DFT results

Within r2SCAN, Bi6O8S [R-3] is found to have a formation energy of -1.18 eV/atom.

Pt5AlSb [P4/mmm] was studied in r2SCAN, where its density equals 16.30 g/cm³, its cohesive energy equals 5.39 eV/atom and its states at Fermi level equals 0.165 per eV per atom.

The (301) surface of Th2Cu2Sn [P4/mbm] was studied in r²SCAN+rVV10, where its work function equals 3.38 eV.

the (102) FeMnGe2 surface [P21] was studied in r2SCAN, where its work function equals 4.41 eV.

Within r2SCAN, the (01-18) AgRh3Mg4 surface [R-3m] is found to have a surface energy of 1.54 J/m2.

Within r2SCAN, Re3Ti [Immm] is found to have a net magnetic moment of 0.00 μB/atom.

Within r2SCAN, Ca2Cs3I2Br5 [I4/mmm] is found to have a bulk modulus of 17 GPa.

Within G0W0 with the Bethe-Salpeter equation (from r²SCAN), Ga2BaGeS6 [P1] is found to have a computed optical gap by G0W0 and the Bethe-Salpeter equation of 4.03 eV, an energy of the lowest direct exciton by G0W0 and the Bethe-Salpeter equation of 4.03 eV and a computed binding energy of the exciton that the optical gap counts of 0.39 eV. In experiments on Ga2BaGeS6 (trigonal, R3), the band gap is 3.26 eV.

Within AFQMC on cohesion (against r²SCAN), ordered InAs0.25P0.75 [I-42m] is found to have a correction by AFQMC to the cohesive energy of 0.12 eV per atom.

Within HSE06, AlV3O9 [C2/c] is found to have a net magnetic moment of 0.00 μB/atom.

V2GeC MAX phase was studied in r2SCAN, where its shear modulus equals 108 GPa and its Young's modulus equals 273 GPa.

Within r²SCAN+rVV10, the (20-1) Ga2Ag2TeS3 surface [C2] is found to have a surface energy of 0.51 J/m2.

the (012) MgSiAsP surface [I212121] was studied in r²SCAN+rVV10, where its surface energy equals 0.94 J/m2.

Within r2SCAN, BeCdSi2N4 [I-4] is found to have a density of 4.80 g/cm³, an energy above competing phases of 180 meV/atom and a cohesive energy of 5.06 eV/atom.

Within r2SCAN, the (110) RuTh2Si3 surface [Imm2] is found to have a surface energy of 1.39 J/m2.

Ga2Mn2LuC [P4/mmm] was studied in r2SCAN, where its net magnetic moment equals 0.00 μB/atom.

ErRbS2 [R-3m] was studied in r²SCAN+rVV10, where its shear modulus equals 32 GPa and its Young's modulus equals 79 GPa.

NaGa(SO4)2 [C2/m] was studied in r²SCAN+rVV10, where its net magnetic moment equals 0.00 μB/atom.

Within r2SCAN, Ga3Ru4Mo [Im-3m] is found to have a density of 10.66 g/cm³, an energy above competing phases of 48 meV/atom, a cohesive energy of 5.21 eV/atom and a states at Fermi level of 0.55 per eV per atom.

α-AlLiO2 was studied in diffusion Monte Carlo on cohesion (with LDA's fixed nodes, against r²SCAN), where its correction by diffusion Monte Carlo to the cohesive energy equals 0.00 eV per atom.

Within r2SCAN, NiCeC2 [Amm2] (remark: the magnetic order is undecided) is found to have a net magnetic moment of 0.00 μB/atom.

Within AFQMC on cohesion (with the RPA's size correction), Hg2GeSe4 [I-4] is found to have a cohesive energy by AFQMC of 2.511 eV per atom and a share of the cohesive energy that comes from correlation of 59 %.

Within r2SCAN, Ti3CrS6 [R-3] is found to have a shear modulus of 55 GPa and a Young's modulus of 128 GPa.

the (100) Cu2SrO2 surface [I41/amd] was studied in r2SCAN, where its surface energy equals 0.74 J/m2.

FeLiBO3 [C2/c] was studied in r²SCAN+U, where its largest atomic moment equals 3.26 μB, its magnetisation equals 0.00 T and its lead of parallel spins over the best other order equals -9.3 meV per magnetic atom.

BaSbO2I [Cmcm] was studied in HSE06, where its computed least direct gap equals 3.65 eV.

Mg2GeO4 [P-3m1] was studied in HSE06, where its computed least direct gap equals 5.43 eV and its computed band gap with spin-orbit coupling equals 5.43 eV. In experiments on Mg2GeO4 (spinel, Fd-3m), the optical gap is 5.1 eV (film, spectroscopic ellipsometry).

Within r²SCAN+U, Ca2Mn3O8 [C2/m] (remark: the magnetic order is undecided) is found to have a largest atomic moment of 2.64 μB, a magnetisation of 0.70 T and a lead of parallel spins over the best other order of 0.0 meV per magnetic atom. Experimentally, it has an ordered moment of 2 μB (for Mn, 4 K, neutron powder diffraction).

Within r2SCAN, Pt3Mg2O8 [P63mc] is found to have a volume of 11.4 Å³/atom.

CuRh2Ba [R-3m] was studied in the RPA on the bulk modulus (on r²SCAN's orbitals), where its bulk modulus by the RPA equals 102 GPa.

Within r²SCAN, harmonic, Ni13Fe3 [P4/mmm] is found to have a lowest optical phonon at Γ (negative if imaginary) by r2SCAN of 91 cm⁻¹, a highest phonon at Γ without the LO shift by r2SCAN of 297 cm⁻¹, a lowest phonon among the waves that double the cell (negative if imaginary) by r2SCAN of 47 cm⁻¹, a most imaginary phonon (negative, or 0 if there is none) by r2SCAN of 0 cm⁻¹, a top of the phonon spectrum by r2SCAN of 307 cm⁻¹ and a mean phonon frequency by r2SCAN of 211 cm⁻¹.

Within r2SCAN, Si2BP [P-4m2] is found to have a density of 2.67 g/cm³, an energy above competing phases of 60 meV/atom, a cohesive energy of 4.91 eV/atom and a states at Fermi level of 0.04 per eV per atom.